According to r²SCAN0, Na2O2 (sodium oxide) [P-62m, #189] (remark: without LO-TO splitting) has a highest-frequency Γ mode without LO–TO splitting of 944 cm⁻¹. Experimentally, Na2O2 (P-62m) has a highest zone-centre phonon of 794 cm⁻¹ (powder, Raman).
At the r²SCANh level, MgZn4O5 [Cmc21] (remark: without LO-TO splitting) shows a highest-frequency Γ mode without LO–TO splitting of 602 cm⁻¹.
According to r²SCAN+U, Ca3FeO8Si2 [Pmc21, #26] (remark: without LO-TO splitting) has a highest-frequency Γ mode without LO–TO splitting of 947 cm⁻¹.
At the r²SCAN+U level, CrO6SbTi [P42nm, #102] (remark: without LO-TO splitting) shows a highest-frequency Γ mode without LO–TO splitting of 798 cm⁻¹.
At the r²SCAN+rVV10 level, H6Na2O6Pt [R-3, #148] (remark: without LO-TO splitting) shows a highest-frequency Γ mode without LO–TO splitting of 3643 cm⁻¹.
According to r²SCANh, CsAg(NO3)2 [C2/m] (remark: without LO-TO splitting) has a highest-frequency Γ mode without LO–TO splitting of 1529 cm⁻¹.
According to HSE06 hybrid DFT, Al3BaN20OSi9Sm5 [P1, #1] (remark: without LO-TO splitting) has a highest-frequency Γ mode without LO–TO splitting of 993 cm⁻¹.
According to r²SCAN0, Ba2Sn3O8 (barium tin oxide) [C2/m, #12] (remark: without LO-TO splitting) has a highest-frequency Γ mode without LO–TO splitting of 655 cm⁻¹.
At the B3LYP level, MgBeGe2As4 [I-4] (remark: without LO-TO splitting) shows a highest-frequency Γ mode without LO–TO splitting of 460 cm⁻¹.
According to r²SCANh, natrotantite (Na2O11Ta4) (remark: without LO-TO splitting) has a highest-frequency Γ mode without LO–TO splitting of 907 cm⁻¹.
According to r²SCAN+rVV10, Ga4SnSb2Se [I-42m] (remark: without LO-TO splitting) has a highest-frequency Γ mode without LO–TO splitting of 237 cm⁻¹.
According to r²SCAN+U, Ba8Mn8O21 (barium manganese oxide) [Pm, #6] (remark: without LO-TO splitting) has a highest-frequency Γ mode without LO–TO splitting of 714 cm⁻¹.
According to r²SCANh, ordered In0.25Al0.75As [P-43m, #215] (remark: without LO-TO splitting) has a highest-frequency Γ mode without LO–TO splitting of 373 cm⁻¹.
According to r2SCAN meta-GGA, alpha-Gd2O7Si2 (remark: without LO-TO splitting) has a highest-frequency Γ mode without LO–TO splitting of 1026 cm⁻¹.
At the r2SCAN meta-GGA level, Li2ZnNb4O12 (lithium zinc niobium oxide) [P1, #1] (remark: without LO-TO splitting) shows a highest-frequency Γ mode without LO–TO splitting of 895 cm⁻¹.
At the r²SCAN+U level, spinel CoCr2O4 [Fd-3m] (remark: without LO-TO splitting) shows a highest-frequency Γ mode without LO–TO splitting of 686 cm⁻¹. In experiments on it, the highest zone-centre phonon is 687.6 cm⁻¹ (single crystal, 300 K, Raman).